At the r2SCAN+rVV10 level, Ra2SrI6 (space group P-3m1) shows a formation energy per atom of -1.98 eV per atom.
According to r2SCAN, Hg2O4W (space group C2/c) has a magnetic moment of 0.00 μ_B/atom.
According to BEEF-vdW, Cs2Mo3O12Ti (space group R3) has a V/N of 16.2 A^3/atom.
According to phonons alone in PBEsol, at 300 K, with spin-orbit coupling, P2ThY (space group P4/mmm) has a phonon-limited electrical resistivity at 300 K including spin-orbit coupling of 13.69 μΩ-cm and an electron MFP at 300 K, SOC included of 12.8 nm.
According to r2SCAN, Ac3CuO7Sn (space group P63) has a formation energy per atom of -2.74 eV per atom.
At the a calculation of effective masses (r2SCAN on HSE06's structure, without spin-orbit coupling) level, BaO4SrTi (space group I4mm) (remark: or more) shows an electron effective mass in the heaviest direction of 50 m0.
According to a learned potential, quasi-harmonic to first order, on a structure that the potential relaxed and DFT didn't, Pt2AlNbO8 (space group Imm2) has a direction-averaged linear CTE at 300 K (MLIP) of 3.1 10⁻⁶/K, a mean αL (ML potential, 300–1000 K) of 4.5 10⁻⁶/K, an average Grüneisen parameter at 300 K from a machine-learning potential of 0.82, a thermal pressure coefficient αK_T at 300 K (MLIP) of 2.24 MPa/K, an axial thermal expansivity along a at T = 300 K using a machine-learned force field of 1.8 10⁻⁶/K and an αb (300 K, MLIP) of 4.3 10⁻⁶/K.
At the r2SCAN level, NaTl-type GaLi shows a formation energy per atom of -0.36 eV per atom. In the lab, it shows a formation enthalpy of -69 kJ/mol (by direct reaction calorimetry).
According to r2SCAN, H3NiTh (space group Pm-3m) has a theoretical density of 10.10 g cm⁻³, an energy relative to the most stable decomposition products of 195 meV atom⁻¹, a cohesive energy of 3.84 eV per atom and a DOS at the Fermi level of 0.39 per eV per atom.
At the r2SCAN level, La7Pd3 (space group P63mc) shows a theoretical density of 6.96 g cm⁻³, an energy relative to the most stable decomposition products of -16 meV atom⁻¹, a cohesive energy of 4.52 eV per atom and a DOS at the Fermi level of 1.04 per eV per atom.
According to the Bethe-Salpeter equation (on r2SCAN's bands), Cl6CuNb (space group P3) has a BSE-calculated electron–hole binding energy of the lowest-lying spin-singlet exciton of 0.641 eV, an energy separation from S1 to the first bright excitonic state of 0.000 meV, a total oscillator strength of the lowest bright exciton of 1.00 per nm³, an oscillator strength of the first bright exciton along its strongest polarization direction of 1.5 per nm³ and an exciton singlet–triplet splitting of 43.8 meV.
According to HSE06, B-Nb2O5 (space group C2/c) has a formation energy per atom of -2.73 eV per atom. In the lab, Nb2O5 (monoclinic) shows a formation enthalpy of -1897 kJ/mol (298 K).
At the r2SCAN level, Ba2O3Rb2 (space group I213) shows a formation energy per atom of -1.95 eV per atom.
According to r2SCAN, GeNbNi (space group Pnma) has a V/N of 14.1 A^3/atom.
At the r2SCAN level, Be2Ir2Pr (space group Fddd) shows a theoretical density of 10.95 g cm⁻³, an energy relative to the most stable decomposition products of 34 meV atom⁻¹ and a DOS at the Fermi level of 0.42 per eV per atom.
According to r2SCAN+rVV10, rhombohedral NbO6Pb2Sc (space group R3m) has a formation energy per atom of -2.58 eV per atom.
At the r2SCAN level, FOSm (space group R-3m) (temperature: 300) shows a lattice thermal conductivity along the most conductive direction at 300 K (BTE, r2SCAN) of 8.60 W/mK, a mean κ_lat at 300 K with no phonon–isotope scattering (r2SCAN phonon BTE) of 7.70 W/mK, a relative weight of four-phonon processes in the scattering of heat-conducting phonons at 300 K (r2SCAN Boltzmann transport) of 5 % and a mean free path above which phonons carry half of the heat at 300 K (Boltzmann transport, r²SCAN) of 27.2 nm.
According to r2SCAN, LiMoO3 (space group P-1) has a calculated smallest direct gap of 1.28 eV.
At the r2SCAN+rVV10 level, As2O5Ti (space group Cc) shows a theoretical density of 3.25 g cm⁻³ and a cohesive energy of 5.14 eV per atom.
At the r2SCAN+rVV10 level, As3Mo3Na2 (space group P-6m2) shows a V/N of 20.8 A^3/atom.
At the r2SCAN+rVV10 level, MoP2 (space group Cmc21) shows a V/N of 14.7 A^3/atom.
According to PBEsol, P2Ti (space group C2/m) has a formation energy per atom of -0.76 eV per atom.
According to r2SCAN+rVV10, Bi2RbZn2 (space group P4/nmm) has a theoretical density of 7.47 g cm⁻³, a cohesive energy of 2.06 eV per atom and a DOS at the Fermi level of 0.182 per eV per atom.
According to r2SCAN, F3Na (space group R-3m) has a magnetic moment of 0.00 μ_B/atom.